Simulation summary

* GaNaNi2 in P6_3/mmc: PBEsol (remark: without LO-TO splitting) top optical phonon 292 cm-1
* Au2Mo in Cmcm: EAM (force field) (remark: without LO-TO splitting) top optical phonon 159 cm-1
* C4H2N2O4 in P2_1/c: r2SCAN+D3(BJ) (remark: without LO-TO splitting) top optical phonon 3308 cm-1
* VRuFeIn in F-43m: PET-OMat-S (machine-learned potential) (remark: without LO-TO splitting) top optical phonon 228 cm-1
* AgMg2Ni in Fm-3m: PBEsol (remark: without LO-TO splitting) top optical phonon 282 cm-1
* AsIn6P4Sb in P3m1: PET-MAD-S 1.6 (machine-learned potential) (remark: without LO-TO splitting) top optical phonon 327 cm-1
* GaTiZn in P6_3/mmc: HSE12s (remark: without LO-TO splitting) top optical phonon 258 cm-1
* C14H12F4Br2N2 in P2_1/c: rVV10 (remark: without LO-TO splitting) top optical phonon 3065 cm-1
* C5H8F4N2O in C2/c, at 2 GPa: rVV10 (remark: without LO-TO splitting) top optical phonon 3066 cm-1
* AgAl3Cd4 in P4/mmm: HSE06 (remark: without LO-TO splitting) top optical phonon 206 cm-1
* BiCZr6 in R-3: PBEsol (remark: without LO-TO splitting) top optical phonon 608 cm-1
* CoCu7 in Fm-3m: HSE06 (remark: not the ground state; doubtful; without LO-TO splitting) top optical phonon 247 cm-1
* Ag2AuPd in P-3m1: PBEsol (remark: without LO-TO splitting) top optical phonon 217 cm-1
* C8H6Te2 in P21/c: HSE06+D3(BJ) (remark: without LO-TO splitting) top optical phonon 3242 cm-1
* O4Rb2U in I4/mmm: PBEsol (remark: without LO-TO splitting) top optical phonon 670 cm-1
* Nb2Ta6Ti in P-3m1: PET-OMat-S (machine-learned potential) (remark: without LO-TO splitting) top optical phonon 195 cm-1
* B3ReU in P6_3/mmc, (0001) biaxial strain, ε = +2.4%: PBEsol (remark: without LO-TO splitting) top optical phonon 895 cm-1
* Ag4Ga3 in I4mm: MACE-MPA-0 (machine-learned potential) (remark: without LO-TO splitting) top optical phonon 135 cm-1
* ordered SrAl1.5Ga0.5Se4 in Pm: MACE-MPA-0 (machine-learned potential) (remark: without LO-TO splitting) top optical phonon 401 cm-1
* Ti3Se in Cmcm: HSE06 (remark: without LO-TO splitting) top optical phonon 320 cm-1
* Co2NiSn in P4/mmm: MACE-MPA-0 (machine-learned potential) (remark: doubtful: it relaxed to a cell whose proportions differ from the given one's by over 8%; without LO-TO splitting) top optical phonon 235 cm-1
* InKTe in Cmcm: r²SCAN (remark: without LO-TO splitting) top optical phonon 182 cm-1
* CoPd5Pt6 in Cmmm: EAM (force field) (remark: without LO-TO splitting) top optical phonon 204 cm-1
* C2H6O6 in P2_1/c, at 3 GPa: rVV10 (remark: without LO-TO splitting) top optical phonon 3008 cm-1; vs measured: C2H6O6 (P21/c) at ambient pressure: highest zone-centre phonon = 3498 cm⁻¹ (295 K, polarized infrared reflectance)